Simulation summary

In₄SnBi₄ (space group I4/m) by r2SCAN+rVV10 => width of the photon-energy interval showing hyperbolic behaviour 0.00 eV, CIE 1976 a,b chroma 2, CIELAB L* 91.6, a* (+ red, − green) -1, b* (yellowness/blueness) 2, smallest principal plasma frequency ħω_p 6.14 eV
Mg6SiO8 (space group Fm-3m) by HSE06 => calculated band gap 6.85 eV
CaZr₃O (space group Cmcm) by r2SCAN => ρ(300 K) for 8 nm × 8 nm wire (r2SCAN, SOC-corrected where applicable) 42.0 μΩ-cm, electron Drude lifetime τ_D at room temperature from r2SCAN, with spin–orbit correction if any 13.4 fs, electrical resistivity due to phonon scattering at 77 K in the Ziman approximation, using r2SCAN with any correction for spin-orbit interaction 6.67 μΩ-cm, Drude plasma energy at the r2SCAN level, with any correction for the spin-orbit interaction 2.92 eV, relative temperature coefficient of the electron-phonon resistivity, d(ln ρ)/dT, at room temperature 0.370 % per K, r2SCAN electrical resistivity anisotropy ratio (max/min, including any SOC correction) 3.07
CuCd2(PO4)2 (space group P-1) by r2SCAN+U => density 4.84 g/cm3, energy relative to the most stable decomposition products -16 meV atom⁻¹
beta-NaFeO2-type zinc germanium dinitride by harmonic phonons in HSE06 (as a correction to r2SCAN's) => ⟨ω_ph⟩ (HSE06) 422.1 cm^-1, vibrational zero-point energy (ZPE) with the HSE06 hybrid functional 78.5 meV atom⁻¹, lowest phonon frequency at cell-doubling wavevectors (HSE06, negative if imaginary) 99 cm^-1, highest phonon wavenumber from the HSE06 hybrid functional 839 cm^-1
CaZr4N5 (space group I4/m) by phonons alone in r2SCAN, at 300 K => r2SCAN electron mean free path at room temperature, including any spin-orbit correction 5.7 nm, electron-phonon resistivity ρ_e-ph at room temperature 22.51 μΩ-cm
Ca4FeAl5Si6O24(OH)2 (space group Pm) by r2SCAN+U => G 68 GPa, Young's modulus of elasticity 173 GPa
alpha-diplatinum silicide by r2SCAN, Reuss's bound at 300 K => r2SCAN-calculated K_Reuss at room temperature 216.4 GPa
(112̄0)-oriented HoBiO₃ surface (space group R3c) by r2SCAN (remark: perhaps lowered by a distortion) => surface energy σ 0.93 J/m²
ScReSi (space group Pnma) by r2SCAN => G 103 GPa, Young's modulus of elasticity 260 GPa
double perovskite LiLa₂MoO₆ by r2SCAN+U => average volume per atom 12.6 Å³ per atom [experimental value: volume = 12.54 Å³/atom (295 K, diffraction)]
Cd₅TeSe₄ (space group P3m1) by derived from AMSET without the carriers' screening of phonons (r2SCAN's bands fitted to HSE06's, with spin-orbit coupling), and from the phonons' Boltzmann equation (r2SCAN+rVV10) => p-type zT_max at 600 K with κ_lat extrapolated from 300 K 0.084